orthorhombic Cu2HgZrSe2Te2 in Fmm2 by DFT-r2SCAN (remark: without LO-TO splitting) => top zone-centre optical mode 256 1/cm
trigonal CaLaIr in P3m1, lattice fixed to that of SrLaIr by DFT-HSE06 (remark: without LO-TO splitting) => top zone-centre optical mode 164 1/cm
tetragonal Na2MgSiSe4 in I-42m, lattice fixed to that of Na2CdSiSe4 by DFT-r2SCAN (remark: without LO-TO splitting) => top zone-centre optical mode 414 1/cm
ScTiFe4 in F-43m by DFT-r2SCAN (remark: doubtful; without LO-TO splitting) => top zone-centre optical mode 365 1/cm
tetragonal RuIn3 in P42/mnm, +2% (110) biaxial strain, out-of-plane dimension fixed by DFT-r2SCAN (remark: without LO-TO splitting) => top zone-centre optical mode 238 1/cm
orthorhombic TiWPtAl3 in Amm2, uniaxially strained by -2% along [010] by DFT-r2SCAN (remark: without LO-TO splitting) => top zone-centre optical mode 381 1/cm
trigonal Ga4NP2Sb in P3m1, uniaxially strained by +2% along [1-100] by MACE-MPA-0 (machine-learned potential) (remark: without LO-TO splitting) => top zone-centre optical mode 486 1/cm
Sn3Si2Ge in Imm2, -1.5% biaxial strain in the (001) plane by DFT-PBEsol (remark: without LO-TO splitting) => top zone-centre optical mode 388 1/cm
cubic calcium difluoride, fluorite (C1) input geometry by DFT-PBEsol (remark: without LO-TO splitting) => top zone-centre optical mode 319 1/cm; vs observed: highest zone-centre phonon 323 cm⁻¹ (fluorite, single crystal, 300 K, Raman spectroscopy)
orthorhombic Cu2CdGeS2Te2 in Fmm2 by DFT-r2SCAN (remark: without LO-TO splitting) => top zone-centre optical mode 312 1/cm
tetragonal Nb2Pt in I4/mcm by HSE12 (remark: without LO-TO splitting) => top zone-centre optical mode 278 1/cm
trigonal Li3CuAg2At6 in P31m by PET-MAD-S 1.6 (machine-learned potential) (remark: without LO-TO splitting) => top zone-centre optical mode 275 1/cm
trigonal Ba2TeH2 in P-3m1, pressurized to 8 GPa by DFT-PBEsol (remark: without LO-TO splitting) => top zone-centre optical mode 846 1/cm
tetragonal ScGa2Al3 in P-4m2 by SevenNet-0 (machine-learned potential) (remark: without LO-TO splitting) => top zone-centre optical mode 278 1/cm
cubic Fr2NaGaF6 in Fm-3m, lattice fixed to that of Fr2NaInF6 by DFT-HSE06 (remark: without LO-TO splitting) => top zone-centre optical mode 472 1/cm
trigonal W2Nb4C5Si in P3m1 by DFT-PBEsol (remark: without LO-TO splitting) => top zone-centre optical mode 710 1/cm
orthorhombic V4ReMo3 in Fmmm by DFT-r2SCAN (remark: without LO-TO splitting) => top zone-centre optical mode 312 1/cm
tetragonal Cr4Ga in I4/m by DFT-PBEsol (remark: without LO-TO splitting) => top zone-centre optical mode 344 1/cm
cubic CaAg2In in Fm-3m by DFT-HSE06 (remark: without LO-TO splitting) => top zone-centre optical mode 194 1/cm
monoclinic ordered PtSi0.75Ge0.25 in Pm, uniaxially strained by -3% along [001] by DFT-PBEsol (remark: without LO-TO splitting) => top zone-centre optical mode 403 1/cm
trigonal CaMgVI6 in P312, +2% (0001) biaxial strain, out-of-plane dimension fixed by MACE-MPA-0+D3(BJ) (machine-learned potential) (remark: without LO-TO splitting) => top zone-centre optical mode 225 1/cm
ZrGaAl2 in I4/mmm, at 10 GPa by DFT-PBEsol (remark: without LO-TO splitting) => top zone-centre optical mode 346 1/cm
rhombohedral InAl4AsSb4 in R3m by DFT-r2SCAN (remark: without LO-TO splitting) => top zone-centre optical mode 354 1/cm
tetragonal Sc2TiGa in P4/mmm by DFT-HSE06 (remark: without LO-TO splitting) => top zone-centre optical mode 242 1/cm